First-principles data

According to DFT (LDA), Ni<sub>2</sub>Cu<sub>3</sub>Al<sub>3</sub> [C2/m, No. 12] (+1.5% biaxial strain in the (010) plane) has a volume of 12.0 Å³/atom.

According to MACE-MPA-0 (machine-learned potential), ZnB4In [Pmmm] (remark: doubtful: it relaxed to a cell whose proportions differ from the given one's by over 8%) has a volume of 10.6 Å³/atom.

At the GFN1-xTB (tight binding) level, Sn<sub>3</sub>SiGe<sub>4</sub> [P-43m, No. 215] shows a volume of 26.7 Å³/atom.

According to PET-OMAD-S (machine-learned potential), TaNbN<sub>2</sub> [Cm, No. 8] (-1.2% uniaxial strain along [001]) has a volume of 11.2 Å³/atom.

According to SevenNet-l3i5 (machine-learned potential), HfTi<sub>3</sub>O<sub>8</sub> [C222, No. 21] has a volume of 12.4 Å³/atom.

According to DFT-PBE, PtAgCu3 [R3m] has a volume of 14.0 Å³/atom.

At the MEAM (force field) level, MnFe<sub>2</sub>Co<sub>2</sub> [Fmmm, No. 69] shows a volume of 11.6 Å³/atom.

According to MACE-MPA-0 (machine-learned potential), Co<sub>4</sub>B<sub>3</sub> [C2/c, No. 15] (+3% biaxial strain in the (100) plane) has a volume of 8.6 Å³/atom.

At the PET-OMat-S (machine-learned potential) level, WSnC<sub>2</sub> [P3m1, No. 156] shows a volume of 14.7 Å³/atom.

At the vdW-DF-cx level, Cd<sub>2</sub>Zn<sub>5</sub>O<sub>7</sub> [R3m, No. 160] shows a volume of 13.0 Å³/atom.

When unstrained Ti5Sn3 (P63/mcm) is measured, the volume is 19.13 Å³/atom (diffraction). According to PET-OMat-S (machine-learned potential), Ti<sub>5</sub>Sn<sub>3</sub> [P6<sub>3</sub>/mcm, No. 193] (+2.4% biaxial strain in the (0001) plane) has a volume of 19.9 Å³/atom.

According to PET-OMat-S (machine-learned potential), Ru<sub>2</sub>RhNiAl<sub>4</sub> [R-3m, No. 166] (-3% uniaxial strain along [0001]) has a volume of 12.9 Å³/atom.

At the PET-MAD-S 1.6 (machine-learned potential) level, TiMoGeSi<sub>3</sub> [C2, No. 5] (-2.25% biaxial strain in the (001) plane) shows a volume of 13.5 Å³/atom.

At the DFT (LDA) level, TiMoS<sub>4</sub> [P2/m, No. 10] (+3% biaxial strain in the (001) plane) shows a volume of 18.1 Å³/atom.

At the PET-OMat-S+D3(BJ) (machine-learned potential) level, Bi<sub>2</sub>Sb<sub>2</sub>S<sub>3</sub>Se<sub>3</sub> [R3m, No. 160] shows a volume of 26.1 Å³/atom.

At the MACE-MPA-0 (machine-learned potential) level, AuBiZr<sub>2</sub>O<sub>6</sub> [P4/mmm, No. 123] shows a volume of 14.3 Å³/atom.